Task: estimate the DFT (r2SCAN) result for MgAuF5 (space group P-1).
Answer: lattice contribution to the thermal conductivity along a at 300 K (Boltzmann transport, r2SCAN functional) 5.03 W m-1 K-1, b-axis κl at T = 300 K obtained by solving the BTE with the r²SCAN functional 4.48 W m-1 K-1, r2SCAN BTE lattice thermal conductivity along c at 300 K 4.59 W m-1 K-1, phonon mean-free-path at a normalised accumulated thermal conductivity of 0.5 at 300 K (Peierls–Boltzmann equation, r²SCAN) 11.6 nm, average lattice thermal conductivity κL at 300 K without isotope scattering (Boltzmann transport equation, r2SCAN) 4.33 W m-1 K-1 and fractional four-phonon contribution to the inverse lifetime of heat-carrying phonons at 300 K from Boltzmann transport theory at the r2SCAN level 13.7 %

Q: What does DFT (r2SCAN) give for Ta2N (tantalum heminitride) (space group P-3m1)?
A: The net magnetic moment μ is 0.00 μ_B/atom.

Task: estimate the the Bethe-Salpeter equation (on r2SCAN's bands) result for two-layer pseudowollastonite (CaSiO3) (space group C2/c).
Answer: Bethe-Salpeter binding energy Eb of the first singlet exciton 0.829 eV, E(S1) − E(T1) 121.1 meV, polarization-maximized oscillator strength of the lowest bright excitonic transition 1.45 per nm³, total oscillator strength of the lowest bright exciton 0.48 per nm³, splitting between the lowest singlet and the first non-dark singlet 0.000 meV and first bright exciton energy above S1 254 meV

Q: What does Boltzmann equation in r2SCAN, with Si's mass set to 122 give for PtSiSb (space group Pbca) (temperature: 300, mass of: Si, mass: 122.0)?
A: The wave-like tunneling fraction of the lattice thermal conductivity at 300 K from the Boltzmann transport equation in r2SCAN with the mass of one element altered is 1.07 %, the four-phonon contribution to the total scattering rate of heat-carrying phonons at 300 K with one element's mass modified (BTE, r2SCAN) is 3.0 %, the κ-weighted median phonon MFP at 300 K with mass substitution on one element (Boltzmann transport, r2SCAN meta-GGA) is 98.4 nm, the BTE-calculated LTC along the a axis at 300 K using r2SCAN with one element assigned a different mass is 12.62 W m-1 K-1, the b-axis lattice thermal conductivity at 300 K (BTE, r2SCAN) with the atomic mass of one element changed is 10.27 W m-1 K-1 and the r²SCAN Boltzmann transport lattice thermal conductivity κ_lat along c at 300 K with an artificial mass for one element is 8.41 W m-1 K-1.

Task: estimate the DFT (r2SCAN) result for the (11-2) surface of LaAu3Si2 (space group C2/m).
Answer: electron work function 4.08 eV

Q: What does r2SCAN0 give for monoclinic Y4Al2O9?
A: The computed minimum direct band gap is 7.22 eV, the computed band gap with SOC is 7.17 eV, the crystallographic density Dx is 4.57 g cm⁻³ and the E_hull (compound itself excluded from the hull) is 22 meV per atom.
When it is measured, the density is 4.497 g/cm³ (ceramic, 99.5% dense, spark plasma sintered at 1800 C, Archimedes).

Task: estimate the DFT (r2SCAN) result for LaS2 (space group Pnma).
Answer: atomic volume 23.3 A^3/atom
Experiment gives it a volume of 22.93 Å³/atom (diffraction).

Task: estimate the hybrid DFT (HSE06) result for K2Pt3SnSe6 (space group P-3m1).
Answer: computed band-gap energy 1.99 eV

Q: What does DFT (r2SCAN) give for Ag5Al3 (space group Amm2)?
A: The enthalpy of formation is -0.04 eV atom⁻¹.

Q: What does Boltzmann transport with scattering in proportion to the density of states (r2SCAN's bands fitted to HSE06's, with spin-orbit coupling) give for Cu2HgSiS4 (space group I-42m) (temperature: 600, bands: hse06, doping: 19)?
A: The n-type Seebeck coefficient S (10¹⁹ cm⁻³, 600 K, DOS-proportional scattering) is -152 uV/K and the Seebeck coefficient at 600 K and a hole concentration of 10¹⁹ cm⁻³ (scattering rate proportional to the DOS) is 419 uV/K.

Task: estimate the DFT (r2SCAN) result for Mn5Ir (space group Cmmm).
Answer: crystallographic density Dx 9.20 g cm⁻³, E_hull (compound itself excluded from the hull) 12 meV per atom, energy of cohesion 4.11 eV atom⁻¹ and N(EF) 0.40 per eV per atom

Q: What does Boltzmann equation in r2SCAN give for Ba3Ti2O7 (space group Fmm2)?
A: The proportion of κL due to wave-like phonon tunnelling at 300 K (Boltzmann equation, r2SCAN) is 11.00 %, the max/min LTC anisotropy at 300 K (DFT-r2SCAN + BTE) is 1.80, the smallest principal value of the lattice thermal conductivity tensor at 300 K from the Boltzmann transport equation with r²SCAN is 2.81 W m-1 K-1, the average relative linewidth ⟨Γ/ω⟩ at 300 K from the r2SCAN phonon Boltzmann equation is 3.70 % and the average lattice thermal conductivity at 300 K (r2SCAN) is 4.09 W m-1 K-1.

Task: estimate the Boltzmann equation in r2SCAN result for Li5TaO5 (space group C2/m).
Answer: proportion of κL due to wave-like phonon tunnelling at 300 K (Boltzmann equation, r2SCAN) 12.62 %, r2SCAN anisotropy ratio (max/min) of the lattice thermal conductivity κL at 300 K 2.14, lattice thermal conductivity along the least conductive direction at 300 K (r2SCAN) 3.66 W m-1 K-1, mean relative phonon linewidth at 300 K (r2SCAN) 4.7 % and mean κ_lat at T = 300 K obtained by solving the phonon Boltzmann equation with r2SCAN force constants 5.11 W m-1 K-1

Q: What does DFT (r2SCAN) give for TiTaC2 (space group P4/mmm)?
A: The net magnetic moment μ is 0.00 μ_B/atom.

Q: What does r2SCAN+rVV10 give for Mo2TcSe4 (space group P-1)?
A: The phonon mean-free-path at a normalised accumulated thermal conductivity of 0.5 at 300 K (Peierls–Boltzmann equation, r²SCAN) is 102.1 nm and the fractional four-phonon contribution to the inverse lifetime of heat-carrying phonons at 300 K from Boltzmann transport theory at the r2SCAN level is 2.1 %.

Task: estimate the DFT (r2SCAN) result for BaZnB2O5 (space group C2).
Answer: max. principal κL (300 K, BTE, r2SCAN) 4.44 W m-1 K-1